{"formula": "Pt3NiAl4", "sg": "P4/mmm, no. 123", "xc": "r2SCAN", "bulk modulus [GPa]": 196}
{"formula": "Zn8S3Se3Te2", "sg": "P3m1, no. 156", "case": "Bi-for-Te substitution (Bi_{Te}) (site 1 of 2), site fraction 1/6", "xc": "optB88-vdW", "remark": "doubtful: it includes the strain energy of another functional's geometry", "substitution energy [eV]": 1.70}
{"formula": "LaCo2AsN", "sg": "Cmcm, no. 63", "case": "(100) surface plane, film 3.7 angstroms in thickness", "xc": "r²SCAN+rVV10", "net moment [μB/atom]": 0.43}
{"formula": "Cr", "sg": "Im-3m", "xc": "HSE06", "density of states within about 0.4 eV of the Fermi level [states/eV per atom]": 0.432}
{"formula": "Y4ScS4", "sg": "I4/m, no. 87", "case": "(101) surface plane, film 9.1 angstroms in thickness", "xc": "HSE06", "calculated band gap [eV]": 0.00}
{"formula": "HfCoSi", "sg": "P4/nmm, no. 129", "case": "(100) surface plane, film 7.4 angstroms in thickness", "xc": "PBEsol", "work function [eV]": 4.15}
{"formula": "Pd7CuP2", "sg": "Fmmm, no. 69", "case": "Au-for-Pd substitution (Au_{Pd}) (12-fold site), site fraction 1/21", "xc": "r2SCAN", "lattice constant a [Å]": 5.547, "lattice constant b [Å]": 5.551, "lattice constant c [Å]": 19.31, "mean distance from the doped site to its 12 nearest neighbours [Å]": 2.791, "change in volume per atom [%]": 0.620}
{"formula": "orthorhombic lanthanum orthotantalate", "case": "Ba-for-La substitution (Ba_{La}), site fraction 1/4", "xc": "LAK", "net spin moment of the cell [μB]": 1, "largest spin moment on one atom [μB]": 0.446}
{"formula": "TiRu2Ni3Al4", "sg": "P4mm, no. 99", "case": "(110) surface plane, film 6.3 angstroms in thickness", "xc": "HSE06", "calculated band gap [eV]": 0.00}
{"formula": "Pb8Se3S3Te2", "sg": "F222, no. 22", "xc": "PET-OMat-S (machine-learned potential)", "energy of formation [eV/atom]": -0.49}
{"formula": "CeCu2Si2", "sg": "I4/mmm, no. 139", "case": "(100) surface plane, film 4.0 angstroms in thickness", "xc": "HISS", "remark": "doubtful: it includes the strain energy of another functional's geometry", "surface energy [J/m2]": 1.79}
{"formula": "La5Ru2Zn", "sg": "Fmmm", "case": "Hf substituting for La (3-fold site), 1 in 20", "xc": "PET-MAD-S 1.6 (machine-learned potential)", "substitution energy [eV]": 0.36}
{"formula": "Y2IrIn", "sg": "P4/mmm, no. 123", "case": "(110) surface plane, film 7.3 angstroms in thickness", "xc": "HISS", "density of states within about 0.2 eV of the Fermi level [states/eV per atom]": 0.660}
{"formula": "PtTa2S4Se2", "case": "Br substituting for Se in a sheet, 1 in 10", "xc": "LDA", "remark": "doubtful", "work function [eV]": 5.40}
{"formula": "GaAl2AsSb2", "sg": "I-4m2, no. 119", "case": "(100) surface plane, film 10.6 angstroms in thickness", "xc": "r2SCAN", "surface energy [J/m2]": 0.66}
{"formula": "Ba2Y2AgAuTe6", "sg": "Amm2, no. 38", "xc": "rMS-RPBEl", "volume [Å³/atom]": 33.0}
{"formula": "AgCuAl3", "sg": "P-3m1, no. 164", "xc": "HSE06", "density of states within about 0.2 eV of the Fermi level [states/eV per atom]": 0.221}
{"formula": "galena (PbS)", "sg": "Fm-3m", "xc": "PBEsol", "volume [Å³/atom]": 25.7, "measured": "volume = 25.86 Å³/atom (120 K, diffraction)"}
{"formula": "TiMo3", "case": "(010) film, about 9 Å thick ({110} on the underlying cubic axes), with Ta for the outermost Ti", "xc": "rev-vdW-DF2", "work function [eV]": 4.92}
{"formula": "CoPd3", "sg": "I4/mmm, no. 139", "xc": "WC", "density of states within about 0.2 eV of the Fermi level [states/eV per atom]": 1.115, "mean Fermi velocity [10⁵ m/s]": 3.006, "spin polarisation near the Fermi level [%]": -59.74, "largest spin moment on one atom [μB]": 2.080, "measured": "CoPd3 (phase not stated): ordered moment = 1.92 μB (for Co, neutron diffraction)"}
{"formula": "Cs2PtH4", "sg": "P42/mnm", "case": "neutral Cs vacancy, 28-atom cell", "xc": "DD-r²SCANH", "net spin moment of the cell [μB]": 1, "largest spin moment on one atom [μB]": 0.228}
{"formula": "Nb4InGaC2", "sg": "P-6m2, no. 187", "case": "neutral C vacancy (V_{C}), simulation box of 32 atoms", "xc": "r²SCAN+SOC", "density of states within about 0.4 eV of the Fermi level [states/eV per atom]": 0.462}
{"formula": "CdTlN3O6", "sg": "R3", "xc": "r²SCANh", "calculated widest gap near the Fermi level [eV]": 3.463, "calculated gap between filled and empty levels [eV]": 3.463}
{"formula": "YBiSe", "sg": "P4/nmm", "xc": "MS-PBEl", "remark": "doubtful: the k-mesh, or the interpolation on it, may be too coarse", "density of states within about 0.4 eV of the Fermi level [states/eV per atom]": 0.124}